DFT results

compound  symmetry  system  theory  remark  result  experiment
PdFeOTe  P4/nmm, tetragonal  -  DFT-PBEsol  -  bulk elastic modulus 114 GPa  -
Ni4LiSb  C2/m  -  DFT-PBEsol  -  lowest Γ-point phonon frequency excluding acoustic modes (imaginary reported as negative) 137.9 cm-1  -
zirconium vanadium tin germanide (Zr2V2SnGe)  Imma, orthorhombic  -  optPBE-vdW  -  E_form -0.4 eV per atom  -
BaScGeF  P4/nmm, tetragonal  -  DFT-HSE06  -  theoretical smallest valence-to-conduction band gap at the same k-point 1.430 eV  -
CaLaIrRuSn2  Pmm2  -  PET-MAD-S 1.6 (machine-learned potential)  -  largest normal-mode wavenumber at the simulation cell's Brillouin-zone center 199.6 cm-1; mixing energy relative to CaLaRu2Sn2 and CaLaIr2Sn2 in the P4mm structure -18.98 meV/atom  -
GaAl2In2BAs6  Cm, monoclinic  -  PET-OMat-S+D3(BJ) (machine-learned potential)  -  Hill-averaged shear modulus G_H 34.96 GPa; Hill-averaged Young's modulus 89.76 GPa; largest normal-mode wavenumber at the simulation cell's Brillouin-zone center 574.4 cm-1; mixing energy relative to GaAl4BAs6 and GaIn4BAs6 in the Cm structure -2.977 meV/atom; Poisson's ratio (Voigt–Reuss–Hill average) 0.284; Vickers hardness H_V from an empirical formula 5.279 GPa  -
tetragonal BaO2  I4/mmm  +1.5% uniaxial strain along [001]  r²SCAN+D3(BJ)-ATM  -  volume 17 Å3/atom  unstrained BaO2 (I4/mmm): volume = 16.33 Å³/atom (diffraction)
intermetallic La3AuGa2  P4/mmm, tetragonal  ε_biax = -2.25% in the (001) plane  r²SCAN+rVV10  -  D(E) averaged from about 0.2 eV below to about 0.2 eV above E_F 0.804 states/eV per atom; strain energy E_s 3.463 meV/atom; mean in-plane stress (negative in compression) -1.082 GPa  -
AlB2N3  Imm2, orthorhombic  -1.5% [010] uniaxial strain, lateral dimensions fixed  LAK  -  theoretical smallest valence-to-conduction band gap at the same k-point 4.523 eV  -
pyrite-type titania  Pa-3, cubic  -  OFR2  -  volume 10 Å3/atom  TiO2 (P42/mnm): volume = 10.38 Å³/atom (diffraction)
Hf2MoPt  P4/mmm  -  AM05  -  volume 17 Å3/atom  -
intermetallic ScPt2In  P4/mmm, tetragonal  -  PET-OMAD-S (machine-learned potential)  -  volume 17 Å3/atom  -
MnP-type IrSi  Pnma  -  DFT-HSE06  -  volume 14 Å3/atom  volume = 13.99 Å³/atom (diffraction)
intermetallic RuPt3  P4/mmm, tetragonal  -  DFT-PBEsol  -  basal-plane resistivity due to electron-phonon scattering at room temperature 8.495 μΩ·cm; c-axis resistivity due to electron-phonon scattering at room temperature 12.53 μΩ·cm; total EPC strength λ 0.375; electron mean free path at room temperature 6.460 nm  -
B2 PdCu  Pm-3m, cubic  -  PET-OMAD-S (machine-learned potential)  without LO-TO splitting  highest Γ-point phonon frequency 220 cm-1  -
rock-salt InAs  Fm-3m  -  DFT-PBEsol  without LO-TO splitting  highest Γ-point phonon frequency 122 cm-1  InAs (zincblende, F-43m): highest zone-centre phonon = 217.4 cm⁻¹ (300 K, polarized micro-Raman)
WMoC  P-3m1  -  optB86b-vdW  -  volume 13 Å3/atom  -
intermetallic Zr6RuIn2  P-62m, hexagonal  -  SevenNet-l3i5 (machine-learned potential)  -  lowest Γ-point phonon frequency excluding acoustic modes (imaginary reported as negative) 47.32 cm-1  -
barium carbodiimide (BaCN2)  R-3m, rhombohedral  -  vdW-DF2  -  theoretical smallest valence-to-conduction band gap at the same k-point 3.248 eV  -
intermetallic Sr4PtPd  C2/m, monoclinic  -  DFT-r2SCAN  -  θ_D from the mean sound velocity 127.4 K  -
lutetium gold oxide (LuAuO2)  R-3m, rhombohedral  -  N12  -  elastic constant C13 101.8 GPa; elastic constant C33 310.1 GPa; elastic constant C44 12.46 GPa; Poisson's ratio (Voigt–Reuss–Hill average) 0.378  -
Cu2GaAlTe2Se2  C2, monoclinic  -  mBJ  doubtful  electron effective mass m* 0.18 mₑ  -
RbCu3TeSe  P3m1, trigonal  -  WC  -  lowest Γ-point phonon frequency excluding acoustic modes (imaginary reported as negative) -52.54 cm-1  -
yttrium zirconium titanium nitride (Y3Zr2TiN6)  C2/m, monoclinic  -  DFT-PBEsol  -  longitudinal wave speed c_L in a polycrystal 8.116 km s⁻¹; transverse sound velocity v_t of the polycrystalline aggregate 4.907 km s⁻¹; θ_D from the mean sound velocity 697.2 K  -
IrSbTe  P213, cubic  -  evGW0@r²SCAN  -  theoretical electronic band gap 0.8 eV  -
BaCa2SeO6  R-3  +2% biaxial strain in the (0001) plane  PBE0  -  lowest Γ-point phonon frequency excluding acoustic modes (imaginary reported as negative) 90.80 cm-1  -
Zn6S2TeSe3  P1, triclinic  -  DFT-PBEsol  -  volume 22 Å3/atom  -
SiC  P63/mmc  -  RPA@r²SCAN  -  E_form 0.5 eV per atom  SiC (phase not stated): formation enthalpy = -65.3 kJ/mol, or -0.338 eV/atom (298 K, marked uncertain)
intermetallic SrCd4  I4/mmm, tetragonal  using the SrIn4 cell parameters  DFT-r2SCAN  without LO-TO splitting  highest Γ-point phonon frequency 124 cm-1  -
intermetallic MgNi2Al  P4/mmm, tetragonal  +2.25% [110] uniaxial strain, lateral dimensions fixed  DFT-r2SCAN  -  D(E) averaged from about 0.2 eV below to about 0.2 eV above E_F 0.546 states/eV per atom; Fermi velocity averaged over the Fermi surface 4.870 10⁵ m/s; strain energy E_s 4.401 meV/atom; σ (uniaxial, tension positive) 4.945 GPa  -
K2ThIBr5  Cm, monoclinic  -  HSE06+D3(BJ)  -  theoretical electronic band gap 5.0 eV  -
lutetium zirconium titanium phosphide (LuZrTi2P2)  I4mm, tetragonal  -  DFT-PBEsol  -  E_form -1.2 eV per atom  -